Simulation summary

MnIrZn4 in #12 was studied in r2SCAN meta-GGA, where its a-axis length equals 9.020 angstrom, its lattice parameter b equals 4.236 angstrom, its cell parameter along the c axis equals 5.338 angstrom, its density equals 10.26 g/cm³, its nearest-neighbor distance averaged over all atoms equals 2.494 angstrom and its interaxial angle β in the conventional cell equals 126.2 °. CuNbO3 in #14 was studied in HSE06 hybrid DFT, where its calculated lowest direct bandgap equals 1.971 eV and its median energy of optical transitions equals 6.014 eV. In experiments on CuNbO3 (C2/m), the smallest direct gap is 2.09 eV (powder, diffuse reflectance). Within r2SCAN meta-GGA, FeCo4Pt in #191 (applied [0001]–[11-20] shear of +1.5%) (remark: doubtful: the average over energy may be far from the value at the Fermi level itself, and can even change the other way) is found to have an electronic density of states near the Fermi level (within about 0.2 eV) of 0.717 states/eV per atom. Ga4Te2SeS in #160 was studied in r2SCAN+D3(BJ), where its calculated band gap equals 1.0 eV.